First-principles data

compound; space group; case; theory; remark; result; lab value
Li2SiWO6; R-3; R-3 order with 100% unlike pairs; vdW-DF-C09; doubtful: it includes the strain energy of another functional's geometry; formation energy per atom -2.5 eV per atom; -
SnO; I4/m; +2.4% biaxial strain in the (100) plane; rev-vdW-DF2; -; cell volume per atom 22 Å3/atom; unstrained SnO (P4/nmm): volume 17.48 Å³/atom (diffraction)